First-principles data

NaCl-type DyP(100) slab; r²SCAN; work function 4.1 eV
Th2BeB10 (Pbam); r²SCAN; formation energy -0.6 eV per atom
P4O7Se (P21/c), (111) surface; r²SCAN+rVV10; surface energy 0.1 J/m²
Zr3Zn11 (Immm), (012) surface; r²SCAN; surface energy 1.5 J/m²
Pr4Mg5Ge6(130) slab (Cmc2_1); r²SCAN; work function 3.0 eV
Gd3TcO7 (Cmcm); r²SCAN; density 7.84 g/cm³; energy above competing phases 18 meV/atom; cohesive energy 6.57 eV/atom
Rb2SnAs2Se6 (P-3); r²SCAN+rVV10; shear modulus 15 GPa; Young's modulus 38 GPa
Cd2SbAs2Cl (C2/c); AMSET (on r²SCAN's bands); mobility of electrons in the cell 70.1 cm²/(V s); mobility of holes in the cell 40.0 cm²/(V s)
KSbO3-type La3Ir3O11; r²SCAN; formation energy -2.2 eV per atom
PdSn4 (Ccce); GGA-PBEsol; bulk modulus 68 GPa [lab value: bulk modulus 89 GPa (powder)]
CsVN2 (Fd-3m); derived from r²SCAN and from AFQMC on cohesion (with the RPA's size correction); cohesive energy by AFQMC per volume 0.259 eV/Å³
wurtzite-derived Zn3MoN4; r²SCAN; net magnetic moment 0.0 μB per atom
La3Ga5TaO14 (P321); r²SCAN; volume 13 Å³ per atom
vacancy-ordered double perovskite Cs2TeCl6 (Fm-3m); HSE06; theoretical band gap 3.3 eV [lab value: optical gap 3.15 eV (powder, 300 K, UV-vis absorption)]
CdI2-type TiTe2; r²SCAN+D4; density 6.06 g/cm³; states at Fermi level 0.41 per eV per atom [lab value: density 6.28 g/cm³]
SmNpO4 (Fddd); r²SCAN; bulk modulus 157 GPa
HfNb2Mo(110) slab (Immm); r²SCAN; surface energy 2.5 J/m²
Sc4Ga2O9 (P2_1/c); G0W0@r²SCAN (with r²SCAN's spin-orbit coupling added); theoretical least direct gap by G0W0 with spin-orbit coupling 6.06 eV; theoretical excess of the least direct gap over the band gap by G0W0 with spin-orbit coupling 0.00 eV
HgBiAs (C2/m), (110) surface; r²SCAN+rVV10; work function 4.2 eV
Mn2ZnGa (P4/mmm); revTPSS; formation energy -0.1 eV per atom
SrCuTeF (P4/nmm); r²SCAN; net magnetic moment 0.0 μB per atom
MnVO4 (Cmcm); r²SCAN+U; net magnetic moment 0.0 μB per atom
Cs3NbCl8 (P63mc), (11-20) surface; r²SCAN+rVV10; surface energy 0.2 J/m²
Co3Al2Si3O12 (Ia-3d); r²SCAN+U+rVV10; net magnetic moment 0.0 μB per atom
post-perovskite Fe2O3 (Cmcm); spin-polarised G0W0@HSE06 (with PBEsol+U's spin-orbit coupling added); splitting of the conduction edge between the spins by G0W0 from HSE06 with spin-orbit coupling 0.24 eV; band gap by G0W0 from HSE06 with spin-orbit coupling 2.63 eV; margin from the conduction edge up to the lowest empty d level by G0W0 from HSE06 with spin-orbit coupling 0.00 eV
AuAsS (Pca21); vdW-DF3-opt2; volume 22 Å³ per atom
In2Te2S(11-20) slab (R3m); r²SCAN+rVV10; ionization potential 5.7 eV
Dy3Ni2Ga3 (Cmcm); r²SCAN (remark: 4f levels left out); theoretical band gap 0.0 eV
Sc3RuC4 (Immm); the RPA on formation and cohesion (on r²SCAN's orbitals); cohesive energy by the RPA 6.42 eV per atom; formation energy by the RPA -0.571 eV per atom
Mg2AsN3 (Cmc21); derived from diffusion Monte Carlo on cohesion (with LDA's fixed nodes) and from the RPA on formation and cohesion (on r²SCAN's orbitals); shortfall of the RPA's cohesive energy 0.16 eV per atom
VFeCoGa (F-43m); r²SCAN; largest atomic moment 1.79 μB; magnetisation 0.00 T; size of the spin polarisation at Fermi level 0.00 %
Sn4S5 (C2/m), start: HSE06; derived from G0W0@HSE06; widening of HSE06's gap by G0W0 0.40 eV